Calculated properties

* bcc barium: r²SCAN+D3 rigidity modulus μ of the isotropic aggregate 6.20 GPa, Young's modulus (isotropic average) 15.0 GPa, ν_iso 0.211, c11 13.2 GPa, c12 6.4 GPa, c13 6.4 GPa; vs observed: shear modulus = 4.9 GPa (bcc), Young's modulus = 12.4 GPa (BCC, 298 K), Poisson's ratio = 0.28 (A2, 298 K), C11 = 12.6 GPa (single crystal), C12 = 8 GPa (single crystal)
* rocksalt vanadium nitride: vdW-DF2 c33 403 GPa, c44 114 GPa, c66 114 GPa; vs observed: VN (Fm-3m): C44 = 133 GPa (film, line-focus acoustic microscopy)
* CuSm2BaO5 in Pnma: r²SCANh cell parameter a 12.351 angstrom, length of lattice vector b 5.746 angstrom, unit cell dimension c 7.284 angstrom; vs observed: a = 12.405, b = 5.744, c = 7.283 Å (diffraction, on the paper's own axes)
* MnSiO3 in P21/c: r²SCAN0 calculated energy gap 5.47 eV
* rhodium silicide in P2_1/c: LAK volume 13.5 Å³/atom; vs observed: volume = 13.04 Å³/atom (diffraction)
* MgCr2O4 in Cmcm: revPBE+D3 (remark: in its own antiferromagnetic order) net magnetization 0.00 Bohr magnetons per atom
* calcium magnesium orthosilicate olivine: r2SCAN E_form -3.22 eV/atom; vs observed: formation enthalpy = -2251 kJ/mol (monticellite, 298 K)
* InMnNi2 in Fm-3m: BEEF-vdW net magnetization 1.09 Bohr magnetons per atom; vs observed: saturation moment per atom = 1.11 μB (L21, spontaneous magnetisation at 4.2 or 5 K)
* Ba2YbTaO6 in Fm-3m: r²SCAN+rVV10 E_form -3.46 eV/atom
* praseodymium calcium oxyborate in Cm: PBE+D3 (remark: 4f levels left out) calculated direct band gap 4.48 eV
* Nb3Br8 in R-3m: r²SCANh (remark: in its own antiferromagnetic order) net magnetization 0.00 Bohr magnetons per atom
* CsCl-type RhSc: LAK E_form -1.06 eV/atom; vs observed: formation enthalpy = -189 kJ/mol
* LiMnPO4 in Pnma: r²SCAN+rVV10 calculated energy gap 3.47 eV
* Magnéli phase tetravanadium heptoxide, cell and ions relaxed in r2SCAN+U: HISS calculated energy gap 2.74 eV; vs observed: band gap = 0.15 eV
* akimotoite (magnesium metasilicate) in R-3: LDA calculated energy gap 6.42 eV; vs observed: MgSiO3 (enstatite, Pbca): band gap = 8.8 eV (300 K, normal-incidence specular reflectance)
* BiAgP2S6 in P-1: r2SCAN volume 23.1 Å³/atom; vs observed: volume = 21.67 Å³/atom (293 K, diffraction)
* orthoferrite TbFeO3: PBE+U (remark: of the electrons alone, at long wavelengths) RI 2.51, birefringence 0.0746
* Er2Ba3P4S16 in Pbcn: PBE length of lattice vector b 10.408 angstrom, unit cell dimension c 12.736 angstrom; vs observed: a = 19.078, b = 10.241, c = 12.568 Å (293 K, diffraction, on the paper's own axes)
* AuSrSi3 in I4mm: PBE E_form -0.37 eV/atom
* YAG (YAG): HSE06+D3 rigidity modulus μ of the isotropic aggregate 117 GPa, Young's modulus (isotropic average) 294 GPa, ν_iso 0.250, c11 351 GPa, c12 118 GPa, c13 118 GPa; vs observed: shear modulus = 114 GPa (garnet), Young's modulus = 290 GPa (garnet, ceramic, slight Al excess, contains alumina inclusions), Poisson's ratio = 0.25 (garnet, single crystal, average from measured elastic constants, Brillouin scattering), C11 = 334 GPa (single crystal, 298 K), C12 = 110.7 GPa (garnet, single crystal, 298 K)
* neighborite (sodium magnesium fluoride): revPBE bulk modulus K 60 GPa; vs observed: bulk modulus = 75.6 GPa (single crystal, Brillouin scattering)
* CsCl-type iron monoaluminide: revPBE+D3 cell parameter a 2.832 angstrom; vs observed: a = 2.91 Å (B2)
* Dy2Ba3P4S16 in Pbcn: PBE E_form -1.19 eV/atom
* perovskite potassium magnesium fluoride in Pm-3m, based on the r2SCAN crystal structure: r²SCAN with independent particles and HSE06's gap, at long wavelengths RI 1.41, birefringence 0.000; vs observed: refractive index = 1.404 (powder, at 589 nm, grain immersion)
* La2Zr2O7 in Fd-3m: r²SCANh c33 289 GPa, c44 96.0 GPa, c66 96.0 GPa
* pyrite-type silicon diphosphide: HSE06+D3 volume 14.8 Å³/atom; vs observed: volume = 15.36 Å³/atom (diffraction)
* V5Ge3 in I4/mcm: rev-vdW-DF2 cell parameter a 9.526 angstrom, unit cell dimension c 4.811 angstrom; vs observed: a = 9.55, c = 4.83 Å (W5Si3 type)
* Cr2K3P3S12 in P2_1/c: rVV10 (remark: it relaxed far from the starting structure) volume 25.6 Å³/atom; vs observed: volume = 25.68 Å³/atom (diffraction)
* Bi2Ge3O9 in P6_3/m: r²SCAN+rVV10 c33 88.2 GPa, c44 31.2 GPa, c66 48.9 GPa
* LiBaB9O15 in R-3c: r²SCANh calculated energy gap 7.11 eV
* alpha-CoI2 in P-3m1: revPBE+D3 (remark: D3 may have made this false; in its own antiferromagnetic order) net magnetization 0.00 Bohr magnetons per atom
* β-lead fluoride: rev-vdW-DF2 long-wavelength transverse optical (TO) phonon frequency 111 cm-1; vs observed: zone-centre TO phonon = 106 cm⁻¹ (fluorite, 298 K)